{"compound": "PdSbPo", "space_group": "R3", "method": "GGA-PBEsol", "volume [Å3/atom]": 24.4}
{"compound": "TbNiAl", "space_group": "P-62m, No. 189", "expt.": "volume 18.21 Å³/atom (diffraction)", "method": "r2SCAN meta-GGA", "volume [Å3/atom]": 18.0}
{"compound": "Sc2SeS2", "space_group": "C2/m", "method": "HSE06 hybrid DFT", "volume [Å3/atom]": 22.2}
{"compound": "PdMo2O7", "space_group": "P1", "method": "HSE06 hybrid DFT", "volume [Å3/atom]": 23.1}
{"compound": "NaSnN", "space_group": "P6₃mc, No. 186", "expt.": "volume 17.44 Å³/atom (220 K, diffraction)", "method": "rev-vdW-DF2", "volume [Å3/atom]": 17.8}
{"compound": "Ti₄InAlN₂", "space_group": "P-3m1, No. 164", "method": "r2SCAN meta-GGA", "volume [Å3/atom]": 13.7}
{"compound": "KP₇", "space_group": "P2₁/m, No. 11", "method": "r2SCAN+rVV10", "volume [Å3/atom]": 26.6}
{"compound": "Y₂Pd₃Ge₄", "space_group": "Cmcm, No. 63", "system": "no spin", "method": "r2SCAN meta-GGA", "volume [Å3/atom]": 18.9}